DFT results

Within DFT (PBEsol), ordered Ga0.5Al0.5As in P3m1, trigonal (+2.4% uniaxial strain parallel to [0001]) is found to have a volume of 23.3 Å³/atom.
2H-silicon carbide was studied in DFT (PBE), where its volume equals 10.5 Å³/atom. Experimentally, it has a volume of 10.34 Å³/atom (diffraction).
Within DFT (PBEsol), LaAl4 in I4/mmm, tetragonal is found to have a volume of 20.8 Å³/atom.
Within LAK, SrGaSnH in P3m1, trigonal is found to have a volume of 23.5 Å³/atom. Experiment gives it a volume of 22.59 Å³/atom (diffraction).